DFT results

When Ga2 La1 Ni1 (space group Cmmm) (under 12 GPa pressure) is calculated with LDA (VWN), the electronic DOS in a window of about ±0.2 eV centered on the Fermi energy is 0.694 states/eV per atom.

We ran LDA on aluminum antimonide (AlSb) (remark: without LO-TO splitting) and found that its highest Γ-point phonon frequency is 317 1/cm. As measured, AlSb (F-43m) has a highest zone-centre phonon of 319 cm⁻¹ (infrared reststrahlen reflectivity).

When indium nitride (InN) (space group F-43m) is calculated with GFN1-xTB (tight binding), the bulk modulus B_0 is 78 GPa. In experiments on InN (wurtzite, P63mc), the bulk modulus is 139 GPa (from measured elastic constants).

When Co3 F8 Li4 O1 (space group Cm) (under biaxial strain of +1% in the (100) plane) is calculated with PBEsol, the volume per atom is 9.4 Å³ per atom.

When S4 Se4 Sn3 Ti1 (space group P3m1) is calculated with PET-OMAD-S+D3(BJ) (machine-learned potential), the formation energy is -0.65 eV/atom.

We ran PET-MAD-S 1.6 (machine-learned potential) on TiMoAl2 (space group P3m1) and found that its formation energy is -0.01 eV/atom.

We ran rVV10 on Al1 Zr3 (space group Pm-3n) and found that its volume per atom is 21.5 Å³ per atom. In the lab, Al1 Zr3 (Pm-3m) shows a volume of 21.18 Å³/atom (diffraction).

When half-Heusler MnPtSn (under biaxial strain of -1% in the (111) plane) is calculated with PBEsol, the volume per atom is 18.9 Å³ per atom. As measured, unstrained MnPtSn (F-43m) has a volume of 20.48 Å³/atom (diffraction).

We ran GW (G0W0@PBEsol) on MgTiO3 (space group R-3) (on the lattice of MgSnO3) and found that its calculated lowest direct band-gap energy E_dir is 5.489 eV. When unstrained MgTiO3 (R-3) is measured, the band gap is 3.7 eV (298 K).

When Al4 O8 Sn1 (space group C2/m) (under biaxial strain of -0.75% in the (001) plane) is calculated with PBEsol, the volume per atom is 10.5 Å³ per atom.

When Mo1 S6 W1 (space group Amm2) (under biaxial strain of +4.5% in the (001) plane) is calculated with r2SCAN, the electronic DOS in a window of about ±0.2 eV centered on the Fermi energy is 0.264 states/eV per atom.

We ran PBEsol on Nb1 P2 Ta1 (space group Pc) (under biaxial strain of +2% in the (001) plane) (remark: without LO-TO splitting) and found that its highest Γ-point phonon frequency is 394 1/cm.

When Bi1 Li2 Nb1 O6 (space group R3) is calculated with PBE, the average electron effective mass is 0.71 m_0.

We ran MACE-MPA-0+D3(BJ) (machine-learned potential) on Al2TaNbO8 (space group Cm) (+1.5% biaxial strain in the (001) plane) and found that its volume per atom is 12.3 Å³ per atom.

We ran SevenNet-l3i5 (machine-learned potential) on ScRuFe2O6 (space group R3) (remark: without LO-TO splitting) and found that its highest Γ-point phonon frequency is 599 1/cm.

When CsTlAs2F12 (space group P-1) (-1.2% biaxial strain in the (001) plane) is calculated with PET-MAD-S 1.6 (machine-learned potential), the volume per atom is 15.9 Å³ per atom.